Calculated properties

In experiments on unstrained As2Se3 (P21/c), the volume is 25.93 Å³/atom (diffraction). As2Se3 (P-3m1, No. 164) (+0.8% isotropic strain within the (0001) plane) was studied in SevenNet-l3i5+D3(BJ) (machine-learned potential), where its cell volume per atom equals 23.3 Å³ per atom.
Within r2SCAN+rVV10, WTe3Se8 (R-3m, No. 166) is found to have a density of electronic states g(E) within roughly 0.4 eV on either side of the Fermi level of 0.352 states/eV per atom.
Within r2SCAN meta-GGA, VNi (P21/m) (-0.8% uniaxial strain along [010]) is found to have a cell volume per atom of 11.6 Å³ per atom.
LaAgZnGa2 (I-4m2, No. 119) was studied in LAK, where its density of electronic states g(E) within roughly 0.2 eV on either side of the Fermi level equals 0.350 states/eV per atom.
Within DFT-LDA, V3PdN (Pm-3m) is found to have a density of electronic states g(E) within roughly 0.2 eV on either side of the Fermi level of 0.955 states/eV per atom.
La5LuBi2O6 (Cm, No. 8) was studied in HSE06 hybrid DFT, where its cell volume per atom equals 21.7 Å³ per atom.
Within MACE-MPA-0 (machine-learned potential), RuAl2 (Fddd, No. 70) (ε = +1.5% along [010], all other strain components zero) (remark: without LO-TO splitting) is found to have a highest-frequency Γ mode without LO–TO splitting of 367 cm-1.
HfVGa (Imma, No. 74) was studied in PBEsol+DMFT, where its highest long-lived on-site d-electron moment in the paramagnetic (PM) phase equals 0.390 μB, its maximum equal-time d-shell moment equals 1.938 μB and its mass enhancement m*/m equals 1.240.